cubic NaTaO3 (space group Pm-3m), at 4 GPa by LDA (remark: doubtful) => hole mass (harmonic mean over directions) 1.570 m_e
iron sesquioxide (space group R-3c) by rigid-ion Morse (force field) => volume 9.5 Å³ per atom [lab value: Fe2O3 (C2/c): volume 10.07 Å³/atom (293 K, diffraction)]
alpha-tellurium(IV) oxide by HSE06@PBE => computed band gap 3.88 eV [lab value: optical gap 3.75 eV (α)]
cesium hexaiodotellurate (space group Fm-3m) by MACE-MPA-0 (machine-learned potential) => volume 49.6 Å³ per atom
Hf3Si3N8 (space group P-6) by PET-OMat-S+D3(BJ) (machine-learned potential) => elastic constant C44 37.93 GPa, Poisson's ratio (Hill average) 0.372, longitudinal speed of sound in a polycrystal 5.502 km/s, transverse speed of sound in a polycrystal 2.486 km/s, elastic Debye temperature 351.4 K
nickel monosilicide (space group Pmmn), [010] axis strained uniaxially by -1.2% by LDA => lowest optical phonon at the zone centre (negative if imaginary) 193.2 cm⁻¹
alpha-sodium metaaluminate, +1.2% biaxial strain parallel to (0001) by PET-OMat-S (machine-learned potential) => energy relative to the unstrained cell 3.320 meV/atom, mean in-plane stress, positive in tension 4.444 GPa
FeCu2F4 (space group P4_122) by r2SCAN => largest spin moment on one atom 3.690 μB